GGA-PBEsol run on β1-Cu₃Al in Fm3̄m, no. 225, pressurized to 10 GPa finished: density of states within about 0.2 eV of the Fermi level = 0.259 states/eV per atom, mean Fermi velocity = 11.82 10⁵ m/s, Drude plasma energy (mean over directions) = 9.332 eV, resistivity times mean free path, ρλ (mean over directions) = 6.830 10⁻¹⁶ Ω m²
PBEsol+D3(BJ) run on zinc-blende BP in F4̄3m, no. 216, ε_biax = -2.4% in the (001) plane finished: mean electron mass = 0.31 m_e; vs experiment: unstrained BP (zincblende, F-43m): electron mass = 0.67 m_e (300 K)
r2SCAN meta-GGA run on A15 Nb₃Pb finished: calculated band gap = 0.0 eV; vs experiment: band gap = 0 eV (A15, a metal, no gap)
GGA-PBE run on V in Im-3m finished: density of states within about 0.4 eV of the Fermi level = 1.564 states/eV per atom
MACE-MPA-0 (machine-learned potential) run on Tl3TaO4 in I-43m (remark: without LO-TO splitting) finished: top optical phonon = 770 cm-1
MACE-MPA-0 (machine-learned potential) run on IrO2 in P42/mnm, -2.4% biaxial strain in the (001) plane finished: energy relative to the unstrained cell = 16.81 meV/atom, mean in-plane stress, positive in tension = -10.66 GPa
GGA-PBEsol run on LiPt₅ in P6/mmm, no. 191 (remark: without LO-TO splitting) finished: top optical phonon = 253 cm-1
GW (G₀W₀@PBE) run on cubic Rb₂S finished: calculated smallest direct gap = 4.086 eV
GW (G₀W₀@PBE) run on ZnS in F4̄3m, no. 216, in the unit cell of ZnSe finished: calculated smallest direct gap = 2.588 eV; vs experiment: unstrained ZnS (F-43m): band gap = 3.7 eV (295 K, optical transmission)
GGA-PBEsol run on Pd₂CuIn in P3m1, no. 156 finished: bulk modulus = 139 GPa
GGA-PBEsol run on Ti₂TaAl₅ in P4/mmm, no. 123 finished: elastic constant C33 = 219.3 GPa, elastic constant C44 = 101.1 GPa, Poisson's ratio (Hill average) = 0.228, longitudinal speed of sound in a polycrystal = 6.578 km/s, transverse speed of sound in a polycrystal = 3.904 km/s, elastic Debye temperature = 513.4 K
GGA-PBEsol run on GaAlN2 in P3m1 finished: lattice constant a = 3.148 Å, lattice constant c = 5.100 Å, density = 4.731 g/cm³, mean distance to the nearest neighbour = 1.910 Å
vdW-DF-cx run on Li2RhGa in F-43m finished: volume = 13 Å³/atom; vs experiment: volume = 13.72 Å³/atom (diffraction)
HSE06 hybrid DFT run on SiC in P3m1, no. 156, +1% [11̄00] uniaxial strain finished: calculated smallest direct gap = 3.293 eV; vs experiment: unstrained SiC (3C, F-43m): smallest direct gap = 5.8 eV (X5v-X1c critical point transition, assigned with band calculation, reflectivity)
GGA-PBEsol run on ordered GaP₀.₇₅As₀.₂₅ in P4̄m2, no. 115 finished: volume = 21 Å³/atom
PET-OMAD-S (machine-learned potential) run on B2 TaMo finished: shear modulus (Hill average) = 53.22 GPa, Young's modulus (Hill average) = 147.5 GPa, highest zone-centre vibration of the computed cell = 226.4 cm⁻¹, energy of mixing from Mo and Ta in the Im-3m structure = -171.0 meV/atom, Poisson's ratio (Hill average) = 0.386, longitudinal speed of sound in a polycrystal = 4.503 km/s